At the DFT (r2SCAN) level, Gd2Co2I (gadolinium cobalt iodide) (P6_3/mmc) shows a density ρ of 7.80 g/cm3, an energy relative to the most stable decomposition products of -32 meV atom⁻¹, a cohesive energy of 4.33 eV atom⁻¹ and a density of states at the Fermi level of 0.90 per eV per atom.
At the r2SCAN+rVV10 level, Li2NdCuOSe2 (P4/nmm) (remark: 4f levels left out) shows a theoretical direct band gap of 2.03 eV.
According to DFT (r2SCAN), Ti4Hg2InC3 (titanium mercury indium carbide) (R3m) has an average surface energy γ_avg of the Wulff particle of 0.85 J/m², a Wulff area fraction of the main facet family of 54 %, a Wulff shape flatness of 2.54, an elongation of the equilibrium crystal shape of 1, a Wulff crystal sphericity of 0.74 and a nanoparticle formation energy (size 5 nm) of -0.559 eV atom⁻¹.
As measured, Pt3Ge2 (Pnma) has a volume of 15.83 Å³/atom (diffraction). According to DFT (LDA), Pt3Ge2 (platinum germanide) (Pnma) has a volume per atom of 15.6 Å^3/atom.
At the hybrid DFT (HSE06) level, InGa3(BO3)4 (C2/c) shows a theoretical direct band gap of 5.19 eV.
At the r2SCANh level, InAlSb2 (indium aluminum antimonide) (P-4m2) shows a net magnetic moment μ of 0.00 Bohr magnetons per atom.
At the r2SCAN+rVV10 level, Mg3SiO (C2/c) shows a density ρ of 2.03 g/cm3, an energy relative to the most stable decomposition products of 155 meV atom⁻¹ and a cohesive energy of 3.80 eV atom⁻¹.
At the r2SCAN+rVV10 level, U3V2O11(SeO4)3 (C2) shows a net magnetic moment μ of 0.00 Bohr magnetons per atom.
At the DFT (r2SCAN) level, NaTh2S3 (sodium thorium sulfide) (R-3m) shows a formation energy per atom of -1.92 eV atom⁻¹.
According to DFT (r2SCAN), ZnSnN2 (P-4m2) has an ε_elec from r2SCAN of 8.47.
At the DFT (r2SCAN) level, Zr19O4N17 (R3m) (remark: the magnetic order is undecided) shows a net magnetic moment μ of 0.01 Bohr magnetons per atom.
According to DFT (r2SCAN), Al5O3N3 (Pmm2) has a formation energy per atom of -2.28 eV atom⁻¹.